Simulation summary

Q: What does HSE06 hybrid DFT give for Ga2SnAs2Se [R3m]?
A: The computed lowest direct bandgap is 0.62 eV.

Task: estimate the DFT (PBE) result for Ti2WB6 [P6/mmm].
Answer: D_calc 7.40 g/cm^3, signed distance to the hull of all other phases (positive above) 29 meV atom⁻¹, E_coh per atom 7.07 eV/atom and D(EF) 0.29 per eV per atom

Q: What does r2SCAN meta-GGA give for FeRh2S4 [Fd-3m]?
A: The mean atomic volume is 17 Å³/atom.

Q: What does HSE06 hybrid DFT give for MgCdSiS4 [I-4]?
A: The computed lowest direct bandgap is 3.89 eV.

Q: What does PBEsol against the same mixture give for NaLi(N3)2 [C2/m] (compare: mixture)?
A: The ΔE vs. competing-phase mixture (PBEsol) is 30 meV atom⁻¹.

Task: estimate the DFT (PBEsol) result for Ba2SrMoO6 [P21/c].
Answer: net magnetization 0.0 μ_B/atom

Q: What does r2SCAN meta-GGA give for Li2ThO3 [Immm]?
A: The mean atomic volume is 13 Å³/atom.

Q: What does HSE06 hybrid DFT give for Mg(BH4)2 [P-3m1]?
A: The computed lowest direct bandgap is 5.97 eV.

Q: What does r2SCAN meta-GGA give for cubic perovskite CsCaF3?
A: The D_calc is 4.14 g/cm^3, the signed distance to the hull of all other phases (positive above) is -11 meV atom⁻¹ and the E_coh per atom is 4.82 eV/atom.

Task: estimate the r2SCAN meta-GGA result for BaMnRuAs2 [P4/mmm].
Answer: net magnetization 0.0 μ_B/atom

Q: What does r2SCAN meta-GGA give for HoInH [P4/mmm] (remark: 4f moments left out)?
A: The maximum local magnetic moment is 0.13 μ_B, the Js is 0.11 T, the spin polarization ratio at the Fermi energy (absolute value) is 5 % and the energy of the lowest non-ferromagnetic order relative to the ferromagnetic state is 26 meV per magnetic atom.

Task: estimate the r2SCAN+U result for TiF4 [I4/mmm] (no spin).
Answer: formation enthalpy -3.5 eV/atom
Measurements on TiF4 (amorphous) find a formation enthalpy of -1649.3 kJ/mol (298 K).

Q: What does DFT (PBE) give for MnS2 [P21/c]?
A: The mean atomic volume is 14 Å³/atom.
In the lab, MnS2 (Pa-3) shows a volume of 18.76 Å³/atom (diffraction).

Q: What does r2SCAN meta-GGA give for KBa2Ta3O10 [I4mm]?
A: The mean atomic volume is 15 Å³/atom.

Q: What does r2SCAN meta-GGA give for Na2S [P4/nmm]?
A: The net magnetization is 0.0 μ_B/atom.

Task: estimate the r2SCAN meta-GGA result for Cr2Ru2C [P-3m1] (no spin).
Answer: mean atomic volume 11 Å³/atom

Task: estimate the r2SCAN+rVV10 result for KZnAs [P63/mmc].
Answer: mean atomic volume 26 Å³/atom
In experiments on it, the volume is 26.43 Å³/atom (diffraction).

Task: estimate the r2SCAN meta-GGA result for the (110) face of ZrPd [Cmcm].
Answer: surface energy per unit area 1.8 J/m²

Q: What does r2SCAN+rVV10 give for MgB2O(OH)6 [P42/n]?
A: The computed lowest direct bandgap is 6.42 eV.

Task: estimate the HSE06 hybrid DFT result for Ag2BaS2 [I4/mmm].
Answer: computed energy band gap 2.0 eV

Q: What does r2SCAN meta-GGA give for ScZr2OsCu2 [P4/mmm]?
A: The computed energy band gap is 0.0 eV.

Q: What does r2SCAN meta-GGA give for ScHTe [P-6m2]?
A: The formation enthalpy is -1.1 eV/atom.

Task: estimate the DFT (PBEsol) result for NiPt3 [C2/m].
Answer: mean atomic volume 14 Å³/atom

Task: estimate the DFT (PBE) result for PbThF6 [P-6m2].
Answer: D_calc 7.79 g/cm^3, signed distance to the hull of all other phases (positive above) 83 meV atom⁻¹ and E_coh per atom 5.41 eV/atom